Experimentally, HfSe2 (P-3m1) has a smallest direct gap of 2.02 eV (1T, reflectivity). According to SCAN+rVV10, 1T-hafnium diselenide [P-3m1, #164] has a computed smallest direct gap of 1.726 eV.

At the PBEsol level, magnesium germanium nitride (MgGeN2) [R-3m, #166] (remark: without LO-TO splitting) shows a top optical phonon of 670 cm-1.

According to r²SCAN+rVV10, Ni2AuGa [P4/mmm, #123] (+1.2% biaxial strain in the (001) plane) has a volume of 12.9 Å³/atom.

At the PET-MAD-S 1.6+D3(BJ) (machine-learned potential) level, ordered Cd0.25Hg0.25Zn0.5Se [Cm, #8] (+1% uniaxial strain along [100]) (remark: without LO-TO splitting) shows a top optical phonon of 213 cm-1.